rSCAN predicts that tetragonal Ta2HfC3 (No. 139) (remark: doubtful: it includes the strain energy of another functional's geometry) has a formation energy of -0.91 eV per atom.
PW91 predicts that trigonal Hf4Ti2CN5 (No. 164) has a formation energy of -1.69 eV per atom.
PBE+D3(BJ) gives hexagonal TaZrS4 (No. 187) a formation energy of -1.29 eV per atom.
PBEsol predicts that orthorhombic ditantalum pentoxide (Ta2O5) (No. 59) has a formation energy of -2.88 eV per atom. When Ta2O5 (phase not stated) is measured, the formation enthalpy is -2089.2 kJ/mol, or -3.0933 eV/atom.
PBEsol gives hexagonal CuSi3 (No. 187) a formation energy of 0.27 eV per atom.
PBE gives tetragonal Nb9Ni4Ge (No. 140) a formation energy of -0.21 eV per atom.
PBE gives rhombohedral Li3In2 (No. 166) a formation energy of -0.31 eV per atom. Experiment gives it a formation enthalpy of -130.5 kJ/mol (298 K, solution calorimetry in liquid tin).
PBE gives monoclinic LaAlTa2Se8 (No. 5) a formation energy of -0.84 eV per atom.
PBE predicts that monoclinic ordered Sn0.25Ge0.75Se (No. 8) (remark: doubtful: it includes the strain energy of another functional's geometry) has a formation energy of -0.25 eV per atom.
PBE predicts that tetragonal CaNiSb (No. 109) has a formation energy of -0.64 eV per atom.
PBEsol predicts that rhombohedral CoNi2Cu (No. 160) has a formation energy of 0.04 eV per atom.
r2SCAN gives rhombohedral LiSbSe2 (No. 166) a formation energy of -0.71 eV per atom.
PBE+D3(BJ) predicts that monoclinic ordered BiSbSe1.5S0.5Te (No. 8) has a formation energy of -0.25 eV per atom.
LDA gives tetragonal LaBiAl2O6 (No. 125) a formation energy of -2.96 eV per atom.
PBEsol gives hexagonal Cd3Ag3AsP2 (No. 174) a formation energy of 0.11 eV per atom.
MACE-MPA-0 (machine-learned potential) gives trigonal Sc2BN3 (No. 164) a formation energy of -0.82 eV per atom.
PET-OMat-S (machine-learned potential) gives hexagonal HfFe6Si6 (No. 191) (remark: not the ground state) a formation energy of -0.48 eV per atom.
PBE+D3 gives trigonal ordered In0.5Ga0.5Sb (No. 156) (remark: doubtful: it includes the strain energy of another functional's geometry) a formation energy of -0.11 eV per atom.
PBE predicts that W3MoS8 (Pmm2) (remark: doubtful: it includes the strain energy of another functional's geometry) has a formation energy of -0.90 eV per atom.
LDA gives monoclinic CdSnI4 (No. 12) a formation energy of -0.88 eV per atom.
PBE gives TiPtSi2 (Pmmm) a formation energy of -0.58 eV per atom.
PBE predicts that orthorhombic ordered Sn0.25Ge0.5Si0.25O2 (No. 71) has a formation energy of -1.78 eV per atom.
PBEsol predicts that trigonal ZrSi5C6 (No. 157) has a formation energy of -0.15 eV per atom.
r2SCAN predicts that monoclinic Bi3InSeTe5 (No. 8) has a formation energy of -0.31 eV per atom.